CdAl2O4 [P21/m], (001) in-plane biaxial strain of +1% by r2SCAN meta-GGA => lattice constant a 5.617 angstrom, lattice constant b 3.751 angstrom, unit-cell edge length c 6.953 angstrom, calculated density 5.271 g cm⁻³, mean nearest-neighbor separation 1.932 angstrom, shortest Cd–neighbor distance in the first coordination shell 2.205 angstrom
Bi3SbS2Te4 [R3m], -1.2% biaxial strain in the (0001) plane by HSE06+D3 => lattice constant a 4.157 angstrom, unit-cell edge length c 61.31 angstrom, calculated density 7.183 g cm⁻³, mean nearest-neighbor separation 2.944 angstrom, shortest Te–neighbor distance in the first coordination shell 2.992 angstrom, maximum distance from Te to its first-shell neighbors 3.231 angstrom
Ca2Pt2Zn [Immm] by r2SCAN meta-GGA => lattice constant a 4.219 angstrom, lattice constant b 5.688 angstrom, unit-cell edge length c 8.690 angstrom, calculated density 8.531 g cm⁻³, mean nearest-neighbor separation 2.749 angstrom
AgCuIn2S4 [Fmm2] by r2SCAN meta-GGA => lattice constant a 8.032 angstrom, lattice constant b 8.032 angstrom, unit-cell edge length c 11.29 angstrom, calculated density 4.828 g cm⁻³, mean nearest-neighbor separation 2.379 angstrom
GaB2As3 [P63mc], (0001) in-plane biaxial strain of +1% by r2SCAN meta-GGA => lattice constant a 3.600 angstrom, unit-cell edge length c 17.98 angstrom, calculated density 5.204 g cm⁻³, mean nearest-neighbor separation 2.145 angstrom, shortest As–neighbor distance in the first coordination shell 2.080 angstrom, maximum distance from As to its first-shell neighbors 2.433 angstrom
Rb2CoF4 [I4/mmm], [110] axis strained uniaxially by -1% by r2SCAN meta-GGA => lattice constant a 4.115 angstrom, unit-cell edge length c 13.65 angstrom, calculated density 4.393 g cm⁻³, mean nearest-neighbor separation 2.257 angstrom, shortest Rb–neighbor distance in the first coordination shell 2.828 angstrom, maximum distance from Rb to its first-shell neighbors 2.929 angstrom; vs observed: unstrained Rb2CoF4 (K2NiF4 type, I4/mmm): a = 4.135, c = 13.67 Å
ordered Ba0.5Ca0.5AgAs [P-3m1], [11-20] axis strained uniaxially by -1.5% by HSE06 hybrid DFT => lattice constant a 4.560 angstrom, unit-cell edge length c 8.365 angstrom, calculated density 6.050 g cm⁻³, mean nearest-neighbor separation 2.845 angstrom, shortest As–neighbor distance in the first coordination shell 2.619 angstrom, maximum distance from As to its first-shell neighbors 2.635 angstrom
Fe6CN2 [P-31m], under 15 GPa pressure by DFT (PBEsol) => lattice constant a 4.559 angstrom, unit-cell edge length c 4.286 angstrom, calculated density 8.072 g cm⁻³, mean nearest-neighbor separation 1.862 angstrom, shortest N–neighbor distance in the first coordination shell 1.861 angstrom, maximum distance from N to its first-shell neighbors 1.861 angstrom
V2FeNi3 [P4/mmm] by DFT (PBEsol) => lattice constant a 2.479 angstrom, unit-cell edge length c 10.92 angstrom, calculated density 8.264 g cm⁻³, mean nearest-neighbor separation 2.479 angstrom
MgCo2Sn [P4/mmm] by DFT (PBEsol) => lattice constant a 4.171 angstrom, unit-cell edge length c 3.155 angstrom, calculated density 7.892 g cm⁻³, mean nearest-neighbor separation 2.615 angstrom
CePtPO [P4/nmm] by r2SCAN meta-GGA => lattice constant a 4.022 angstrom, unit-cell edge length c 8.092 angstrom, calculated density 9.696 g cm⁻³, mean nearest-neighbor separation 2.385 angstrom, shortest P–neighbor distance in the first coordination shell 2.423 angstrom, maximum distance from P to its first-shell neighbors 2.423 angstrom
ordered Hf0.5Zr0.25Ti0.25Si [Pm], [100] axis strained uniaxially by -3% by r2SCAN meta-GGA => lattice constant a 5.044 angstrom, lattice constant b 3.764 angstrom, unit-cell edge length c 6.885 angstrom, calculated density 7.731 g cm⁻³, mean nearest-neighbor separation 2.534 angstrom, shortest Zr–neighbor distance in the first coordination shell 2.660 angstrom
RbAgSiCl6 [P312], at 2 GPa by HSE06 hybrid DFT => lattice constant a 6.629 angstrom, unit-cell edge length c 6.360 angstrom, calculated density 2.978 g cm⁻³, mean nearest-neighbor separation 2.365 angstrom, shortest Si–neighbor distance in the first coordination shell 2.204 angstrom, maximum distance from Si to its first-shell neighbors 2.204 angstrom
W2N3 [P63/mmc] by r2SCAN+D3(BJ) => lattice constant a 2.888 angstrom, unit-cell edge length c 15.39 angstrom, calculated density 12.24 g cm⁻³, mean nearest-neighbor separation 2.045 angstrom, shortest W–neighbor distance in the first coordination shell 2.002 angstrom, maximum distance from W to its first-shell neighbors 2.215 angstrom; vs observed: a = 2.89, c = 15.286 Å
C10H4O2S4 [P-1] by HSE06+D3 => lattice constant a 7.386 angstrom, lattice constant b 8.217 angstrom, unit-cell edge length c 9.494 angstrom, calculated density 1.763 g cm⁻³, mean nearest-neighbor separation 1.329 angstrom; vs observed: a = 7.263, b = 8.219, c = 9.422 Å (single crystal, 173 K, single-crystal X-ray diffraction, on the paper's own axes)
ordered MoSe0.25Te1.75 [P3m1] by r2SCAN+rVV10 => lattice constant a 3.515 angstrom, unit-cell edge length c 28.13 angstrom, calculated density 7.479 g cm⁻³, mean nearest-neighbor separation 2.694 angstrom, shortest Te–neighbor distance in the first coordination shell 2.717 angstrom, maximum distance from Te to its first-shell neighbors 2.726 angstrom
orthorhombic CaZrO3 [Pnma], +0.8% biaxial strain in the (010) plane by HSE06 hybrid DFT => lattice constant a 5.809 angstrom, lattice constant b 7.976 angstrom, unit-cell edge length c 5.626 angstrom, calculated density 4.569 g cm⁻³, mean nearest-neighbor separation 2.148 angstrom, shortest Zr–neighbor distance in the first coordination shell 2.094 angstrom; vs observed: CaZrO3 (perovskite, Pnma): a = 4.02 Å (pseudocubic cell, on the paper's own axes); unstrained CaZrO3 (perovskite type, Pnma): density 4.621 g/cm³ (X-ray cell volume)
C6H4ClNO [P21], -2% biaxial strain in the (100) plane by r2SCAN+D3(BJ) => lattice constant a 7.355 angstrom, lattice constant b 3.662 angstrom, unit-cell edge length c 11.18 angstrom, calculated density 1.613 g cm⁻³, mean nearest-neighbor separation 1.200 angstrom, shortest N–neighbor distance in the first coordination shell 1.220 angstrom
ThSi2-type BaGe2 [I41/amd] by DFT (PBEsol) => lattice constant a 4.732 angstrom, unit-cell edge length c 14.64 angstrom, calculated density 5.724 g cm⁻³, mean nearest-neighbor separation 2.772 angstrom, shortest Ba nearest-neighbor distance 3.392 angstrom; vs observed: a = 4.755, c = 14.73 Å (alpha-ThSi2 type, high-pressure phase, X-ray diffraction), density 5.6 g/cm³ (alpha-ThSi2 type, high-pressure phase, measured density)
Pd3Au2Al [Cmmm], (001) in-plane biaxial strain of -1% by r2SCAN meta-GGA => lattice constant a 4.128 angstrom, lattice constant b 12.36 angstrom, unit-cell edge length c 7.288 angstrom, calculated density 13.22 g cm⁻³, mean nearest-neighbor separation 2.672 angstrom, shortest Pd–neighbor distance in the first coordination shell 2.618 angstrom
Cd3Zn2Se3Te2 [Cm], -2.25% uniaxial strain along [100] by r2SCAN meta-GGA => lattice constant a 22.05 angstrom, lattice constant b 4.322 angstrom, unit-cell edge length c 6.173 angstrom, calculated density 5.616 g cm⁻³, mean nearest-neighbor separation 2.563 angstrom, shortest Se–neighbor distance in the first coordination shell 2.449 angstrom
Ru4Cu3Ag2 [Imm2], under 8 GPa pressure by r2SCAN meta-GGA => lattice constant a 3.819 angstrom, lattice constant b 7.969 angstrom, unit-cell edge length c 7.828 angstrom, calculated density 11.30 g cm⁻³, mean nearest-neighbor separation 2.560 angstrom, shortest Ag–neighbor distance in the first coordination shell 2.532 angstrom
Al5B2P2As5 [R3m], (0001) in-plane biaxial strain of +2% by r2SCAN meta-GGA => lattice constant a 3.876 angstrom, unit-cell edge length c 65.32 angstrom, calculated density 3.477 g cm⁻³, mean nearest-neighbor separation 2.295 angstrom, shortest P–neighbor distance in the first coordination shell 2.313 angstrom, maximum distance from P to its first-shell neighbors 2.371 angstrom
ordered Cd0.5Zn0.5PbO2 [Imm2], under 7.5 GPa pressure by r2SCAN meta-GGA => lattice constant a 5.651 angstrom, lattice constant b 5.748 angstrom, unit-cell edge length c 7.504 angstrom, calculated density 8.940 g cm⁻³, mean nearest-neighbor separation 2.107 angstrom, shortest Pb–neighbor distance in the first coordination shell 2.303 angstrom